We ran r2SCAN on Pb3Hf2TiO9 (space group P3m1) and found that its volume is 13.7 Å³ per atom. We ran PBEsol on BaSbAsO6 (space group P312) and found that its volume is 14.7 Å³ per atom. We ran rVV10 on Hf3SSe2Te3 (space group No. 156) and found that its volume is 27.9 Å³ per atom. When ordered Mg0.2Cd0.2Zn0.6Se (space group No. 44) is calculated with optPBE-vdW, the volume is 25.7 Å³ per atom. When magnesium sulfide (MgS) (space group No. 160) is calculated with r2SCAN+D3(BJ)-ATM, the volume is 22.4 Å³ per atom. When MgS (Fm-3m) is measured, the volume is 17.61 Å³/atom (diffraction). We ran BEEF-vdW on FeNi3S4 (space group No. 215) and found that its volume is 17.6 Å³ per atom. We ran r2SCAN+D3(BJ) on BNbO4 (space group No. 216) (-1% biaxial strain parallel to (001)) and found that its volume is 18.1 Å³ per atom. Experimentally, unstrained BNbO4 (I41/amd) has a volume of 8.81 Å³/atom (diffraction). We ran PBEsol on NiPt2Cu2Ga (space group No. 10) and found that its volume is 12.8 Å³ per atom. We ran HSEsol on BaAuSn (space group No. 194) (+0.75% biaxial strain parallel to (11-20)) and found that its volume is 31.5 Å³ per atom. When Ru2PtNi (space group No. 99) is calculated with PBEsol, the volume is 13.1 Å³ per atom. We ran LDA on TiVN (space group P4/mmm) and found that its volume is 11.0 Å³ per atom. We ran r2SCAN on Be2Cd2HgSe5 (space group No. 160) and found that its volume is 24.1 Å³ per atom. When BeAl2Te4 (space group No. 82) is calculated with r2SCAN, the volume is 29.2 Å³ per atom. When CaIn2SnO6 (space group R3) (at 3 GPa) is calculated with r2SCAN, the volume is 12.8 Å³ per atom. When Be3CdZn2Se6 (space group No. 156) is calculated with OFR2, the volume is 20.6 Å³ per atom. When ordered Ga0.5Al0.5Sb (space group No. 156) ([0001] axis strained uniaxially by +1%) is calculated with WC, the volume is 29.6 Å³ per atom.